DFT results

Compound; Symmetry; Case; Theory; Remark; Result; measured
CaF12Sb2; #5; isolated sheet, 2-layer slab; r²SCAN+D4; -; ionization energy 11.2 eV; -
Au11CuSr; #2; neutral Cu-on-Au antisite (Cu(Au)) (next to 8 Au and 2 Cu), supercell size: 26 atoms; PBEsol; doubtful; density of states within about 0.4 eV of the Fermi level 0.268 states/eV per atom; -
perovskite KVF3; Pm-3m; Sr substituting for K, 1 in 8; PBEsol; not the ground state; "net spin moment of the cell 24.93 μB; largest spin moment on one atom 2.413 μB"; -
Ba2LaNbO6; #12; Ni atom occupying a Nb lattice site (Ni(Nb)), substitution level 1/4; r2SCAN; -; "lattice constant a 10.46 Å; lattice constant b 6.044 Å; lattice constant c 6.134 Å; mean distance from the doped site to its 6 nearest neighbours 1.907 Å; change in volume per atom -2.023 %"; -
(111)-oriented pyrite-type O2Rh surface; -; film 8.3 angstroms in thickness; WC; -; density of states within about 0.2 eV of the Fermi level 0.793 states/eV per atom; -
Ba3Ti2MnO9; P-3m1; neutral Li interstitial, 45-atom cell; DD-RSH-CAM; -; "calculated gap between filled and empty levels 3.518 eV; net spin moment of the cell 10 μB; largest spin moment on one atom 3.562 μB"; -
CdPd3; #194; -; r2SCAN; -; "density of states within about 0.4 eV of the Fermi level 0.803 states/eV per atom; shear modulus (Hill average) 34.50 GPa; Young's modulus (Hill average) 96.19 GPa; elastic constant C11 199.6 GPa; elastic constant C12 147.1 GPa; elastic constant C13 106.7 GPa"; -
(010)-oriented Fe2O7P2 surface; #12; film 4.0 angstroms in thickness; optB88-vdW; -; electron affinity 4.4 eV; -
(110)-oriented AgAl3 surface; #129; film 10.2 angstroms in thickness; LDA; -; work function 4.6 eV; -
(100)-oriented CuOSSc surface; #129; film 10.8 angstroms in thickness; r2SCAN; doubtful: the cells may differ in a second way, such as a distortion that only some of them made, so their differences needn't come from the stated change; electron affinity 2.4 eV; -
GeLaRh; #109; -; PBEsol; -; bulk modulus 106 GPa; -
RaSrHfSnO6; F-43m; Bi substituting for Hf, 1 in 4; HLE16; -; "calculated widest gap near the Fermi level 2.671 eV; calculated gap between filled and empty levels 0.000 eV"; -
Bi2GeO5; Cmc21; -; PBEsol; -; volume 14 Å³ per atom; volume = 14.46 Å³/atom (diffraction)
MnNi6Zn; #187; neutral Ni monovacancy (V(Ni)) (site 1 of 2), supercell size: 24 atoms; r2SCAN; -; "density of states within about 0.4 eV of the Fermi level 0.785 states/eV per atom; spin polarisation near the Fermi level -48.49 %; net spin moment of the cell 20.59 μB; largest spin moment on one atom 3.722 μB"; -
Ge3La8Se5; #166; -; PBEsol; -; formation energy -1.6 eV per atom; -
(110)-oriented CoFe5Ni4 surface; #83; film 7.9 angstroms in thickness; PBEsol+DMFT; -; calculated band gap 0.0 eV; -
Cu; -; substitutional Ge impurity (Ge(Cu)), substitution level 1/27; r2SCAN; -; density of states within about 0.4 eV of the Fermi level 0.303 states/eV per atom; -
(101)-oriented SnZr2 surface; #140; film 8.7 angstroms in thickness; v2-sregTM; -; work function 3.7 eV; -
Ga2In3N5; #8; neutral In monovacancy (V(In)) (site 3 of 3), supercell size: 30 atoms; PBEsol; doubtful: the moment doesn't fit the electron count, so bands are partly filled on this k-mesh; "net spin moment of the cell 2.75 μB; largest spin moment on one atom 0.459 μB"; -
Bi6CeLa2Sn3; #12; -; PBEsol+SOC; doubtful: it includes the strain energy of another functional's geometry; formation energy -0.6 eV per atom; -
Ge3N4; #141; Nb atom occupying a Ge lattice site (Nb(Ge)) (4-fold site), substitution level 1/12; TM; doubtful: it includes the strain energy of another functional's geometry; substitution energy -0.2 eV; -
(0001)-oriented GaRh2Sc4 surface; #166; film 14.5 angstroms in thickness; HISS; -; calculated band gap 0.0 eV; -
Cu2MgSSiTe3; #8; -; BEEF-vdW; -; electron effective mass 0.14 electron masses; -
InPu; #123; -; PBEsol; doubtful; formation energy -0.4 eV per atom; -
(0001)-oriented Ni3Rh surface; #194; film 8.2 angstroms in thickness; PBEsol; -; surface energy 2.2 J/m²; -
NiAs-type SeTi; #194; Ir atom occupying a Ti lattice site (Ir(Ti)), substitution level 1/18; r2SCAN; doubtful: the cells may differ in a second way, such as a distortion that only some of them made, so their differences needn't come from the stated change; density of states within about 0.4 eV of the Fermi level 0.728 states/eV per atom; -
La2PtAuGe4; P-1; -; PBEsol; -; calculated band gap 0.0 eV; -
graţianite (Bi2MnS4); -; neutral Bi monovacancy (V(Bi)) (7-fold site), supercell size: 28 atoms; PBEsol+DMFT; not the ground state; "largest lasting moment of a d shell in the paramagnet 4.750 μB; largest instantaneous moment of a d shell 4.776 μB"; -
Mg2Hf2ZnCd3; Fmmm; -; HSE06; doubtful: it includes the strain energy of another functional's geometry; energy of mixing from MgHfZn2 and MgHfCd2 in the P4/mmm structure 20.51 meV/atom; -
CoSnF6; R-3; (10-10) surface, 6.0 Å film; PBEsol; -; electron affinity 6.5 eV; -
PtS4V; #12; isolated sheet, 2-layer slab; r²SCAN+D3(BJ); -; magnetic moment 0.2 μB per atom; -
Sc2Zn2Zr3; #160; neutral Zn monovacancy (V(Zn)) (next to 6 Sc, 3 Zn and 2 Zr), 28-atom simulation cell, with respect to the elemental phases; LDA; doubtful: it includes the strain energy of another functional's geometry; formation energy 2.2 eV; -